Calculated properties

Ti6PtSn (space group Pm-3) by r²SCAN (remark: the magnetic order is undecided) => maximum on-site magnetic moment 0.05 μ_B, saturation magnetization 0.04 T, absolute value of the spin polarization at E$_F$ 5 %, min(E$_{non}$-FM) − E$_{FM}$ 0.0 meV per magnetic atom
NiSrBa (space group C2/m, monoclinic) by r²SCAN (remark: the magnetic order is undecided) => maximum on-site magnetic moment 0.40 μ_B, saturation magnetization 0.00 T, absolute value of the spin polarization at E$_F$ 0.00 %, min(E$_{non}$-FM) − E$_{FM}$ -4 meV per magnetic atom
Ga$_2$Mn$_2$S$_5$ (space group P$\bar{3}$m1, trigonal) by r2SCAN+rVV10 => maximum on-site magnetic moment 4.27 μ_B, saturation magnetization 0.00 T, min(E$_{non}$-FM) − E$_{FM}$ -58 meV per magnetic atom
hexagonal Y166 (space group P6/mmm) by r²SCAN (remark: the magnetic order is undecided) => maximum on-site magnetic moment 3.73 μ_B, saturation magnetization 0.95 T, absolute value of the spin polarization at E$_F$ 39 %, min(E$_{non}$-FM) − E$_{FM}$ 0.0 meV per magnetic atom [measured: ordered moment = 2.26 μB (single crystal, for Mn, 3 K, saturation magnetization per Mn)]
W$_{12}$In$_{11}$BiO$_{48}$ (space group Cmmm, orthorhombic) by r2SCAN+U (remark: the magnetic order is undecided) => maximum on-site magnetic moment 0.45 μ_B, saturation magnetization 0.16 T, min(E$_{non}$-FM) − E$_{FM}$ 0.0 meV per magnetic atom
Zn$_{11}$Mn$_3$ (space group Immm, orthorhombic) by r²SCAN (remark: the magnetic order is undecided) => maximum on-site magnetic moment 3.86 μ_B, saturation magnetization 0.00 T, absolute value of the spin polarization at E$_F$ 0.00 %, min(E$_{non}$-FM) − E$_{FM}$ -5 meV per magnetic atom
TiFeLaSrO$_6$ (space group F$\bar{4}$3m, cubic) by r2SCAN+U+rVV10 => maximum on-site magnetic moment 3.97 μ_B, saturation magnetization 0.00 T, min(E$_{non}$-FM) − E$_{FM}$ -23 meV per magnetic atom
Fe$_5$Mn$_{24}$ (space group Fmm2, orthorhombic) by r²SCAN (remark: the magnetic order is undecided) => maximum on-site magnetic moment 3.49 μ_B, saturation magnetization 0.00 T, absolute value of the spin polarization at E$_F$ 0.00 %